compound & symmetry & system & theory & remark & maximum zone-center phonon frequency (no LO-TO splitting) [cm^-1] & expt. \\
\hline
ZrTiWN$_{3}$ & #156 & - & MACE-MPA-0 (machine-learned potential) & without LO-TO splitting & 473 & - \\
BaPbZr2O6 & Pmm2 & - & MACE-MPA-0 (machine-learned potential) & without LO-TO splitting & 690 & - \\
ZrN & #194 & uniaxial [1-100] strain of -3%, laterally clamped & r2SCAN meta-GGA & without LO-TO splitting & 639 & - \\
Li2CdZnF6 & R3 & - & SevenNet-l3i5 (machine-learned potential) & without LO-TO splitting & 432 & - \\
SnTe & #160 & - & GGA-PBEsol & without LO-TO splitting & 32 & SnTe (rock salt, Fm-3m): zone-centre TO phonon = 3.2 meV (4 K) \\
In2GeSiO7 & Cm & - & SevenNet-0 (machine-learned potential) & without LO-TO splitting & 1033 & - \\
HfZrO$_{4}$ & #123 & - & GGA-PBEsol & without LO-TO splitting & 690 & - \\
SiSn & Pmm2 & - & GFN1-xTB (tight binding) & without LO-TO splitting & 448 & - \\
In$_{4}$PAs$_{2}$Sb & #38 & - & GGA-PBE & without LO-TO splitting & 275 & - \\
CoNi$_{7}$Ge$_{4}$Si$_{4}$ & #6 & - & SevenNet-0 (machine-learned potential) & without LO-TO splitting & 359 & - \\
rock-salt InN & #225 & (001) plane strained biaxially by -2.25%, remaining dimensions unchanged & GGA-PBEsol & without LO-TO splitting & 354 & InN (F-43m): highest zone-centre phonon = 457 cm⁻¹ (film, Raman scattering) \\
2H-MoTe2 & P63/mmc & +1% biaxial strain in the (0001) plane & DFT-LDA & without LO-TO splitting & 291 & unstrained MoTe2 (P63/mmc): highest zone-centre phonon = 290 cm⁻¹ (micro-Raman) \\
InGaSe$_{2}$ & - & nanosheet, both in-plane lattice constants changed by +2.4% & PET-OMat-S (machine-learned potential) & without LO-TO splitting & 243 & - \\
In$_{2}$CTe & #160 & biaxially strained by -1% in the (0001) plane & MACE-MPA-0 (machine-learned potential) & without LO-TO splitting & 454 & - \\
rock-salt ScN & Fm-3m & - & r2SCAN meta-GGA & without LO-TO splitting & 307 & ScN (Fm-3m): highest zone-centre phonon = 340.7 cm⁻¹ (film, spectroscopic ellipsometry) \\
Ag$_{2}$HgGe & #216 & - & PET-MAD-S 1.6 (machine-learned potential) & without LO-TO splitting & 98 & - \\
cubic BaZrO$_{3}$ & - & at 5 gigapascals & GGA-PBE & without LO-TO splitting & 515 & BaZrO3 (cubic perovskite, Pm-3m) at ambient pressure: highest zone-centre phonon = 516 cm⁻¹ (single crystal, infrared reflectivity with Kramers-Kronig analysis) \\
smithsonite (ZnCO$_{3}$) & - & (0001) plane strained biaxially by +1.5%, remaining dimensions unchanged & GGA-PBEsol & without LO-TO splitting & 1383 & unstrained ZnCO3 (R-3c): highest zone-centre phonon = 1408 cm⁻¹ (powder, Raman) \\
VN & P63/mmc & -3% biaxial strain in the (0001) plane & GFN1-xTB (tight binding) & without LO-TO splitting & 399 & - \\
Se & #152 & biaxially strained by +1.5% in the (0001) plane & PBE+D3(BJ) & without LO-TO splitting & 206 & unstrained Se (trigonal, P3121): highest zone-centre phonon = 237 cm⁻¹ (A1 mode, Raman scattering) \\
CuInPCl & #187 & - & SevenNet-0 (machine-learned potential) & without LO-TO splitting & 247 & - \\
cadmoselite (CdSe) & - & - & PET-OMat-S (machine-learned potential) & without LO-TO splitting & 175 & - \\
HfTiO$_{4}$ & #123 & - & r2SCAN meta-GGA & without LO-TO splitting & 716 & - \\
Pt2Mo-type VNi$_{2}$ & - & -2% uniaxial strain parallel to [100] & PET-OMAD-S (machine-learned potential) & without LO-TO splitting & 285 & - \\